Computed values

crystal & space group & system & functional & remark & result & expt. \\
\hline
defect chalcopyrite ZnIn2Se4 & - & - & r²SCAN+rVV10 & - & average volume per atom 27 Å³/atom & volume 26.60 Å³/atom (diffraction) \\
V2CCl2 & P-3m1 & - & r2SCAN meta-GGA & - & visible light transmission (VLT) at 200 nm film thickness 0.00 %; Q_LSP (−ε′/ε″) at 555 nm 0.00; optical reflectance for 555 nm light 30 %; reflectance difference between polarizations at 555 nm 19 points & - \\
ZrSn3O8 & P2 & - & r2SCAN meta-GGA & - & mass per unit volume 6.61 g/cm³; energy above the lowest-energy combination of other phases 35 meV/atom; crystal binding energy relative to isolated atoms 5.49 eV/atom & - \\
ZnMo3Te2Se2 & No. 1 & - & r²SCANh & - & net magnetization 0.0 μ_B/atom & - \\
KNa8V3O3S9 & No. 4 & - & HSE06 hybrid DFT & - & mass per unit volume 2.23 g/cm³; energy above the lowest-energy combination of other phases 9 meV/atom & - \\
CoAl6 & Cmcm & - & r2SCAN meta-GGA & - & formation enthalpy -0.2 eV/atom & - \\
Gd2Fe3Ni7(010) slab & No. 65 & - & r2SCAN meta-GGA & - & surface formation energy 1.9 J m⁻² & - \\
HgAl2GeSb4 & No. 121 & temperature: 600, bands: hse06, carriers: electrons, doping: 19 & phonons at Γ and the response to a field (r²SCAN) & - & static relative permittivity supplied to AMSET 18.2; polar phonon effective energy ħω_eff 15 meV & - \\
TaW3 & Immm & - & r²SCAN, from the Fermi surface & - & mean plasma frequency 6.47 eV & - \\
Chevrel-phase ThMo6S8 & - & - & HSE06 hybrid DFT & - & theoretical band gap Eg 1.4 eV & - \\
Li5Zn2Ni3In5O15 & Cmcm & - & HSE06 hybrid DFT & - & theoretical band gap Eg 2.9 eV & - \\
ZnTe & F-43m & - & G0W0 from r²SCAN (with r²SCAN's spin-orbit coupling added) & - & theoretical direct QP gap minus fundamental QP gap (G_0W_0, SOC included) 0.00 eV & - \\
Li2IrSi3 & No. 194 & - & r2SCAN meta-GGA & - & net magnetization 0.0 μ_B/atom & - \\
MgZn2N2 & No. 164 & - & HSE06 hybrid DFT & - & theoretical band gap Eg 1.5 eV & - \\
CaCo5O10 & No. 9 & - & r²SCAN+U & - & net magnetization 0.0 μ_B/atom & - \\
MgAl2SiO6 & R3 & (10-14) surface & r2SCAN meta-GGA & may be polar & surface formation energy 1.8 J m⁻² & - \\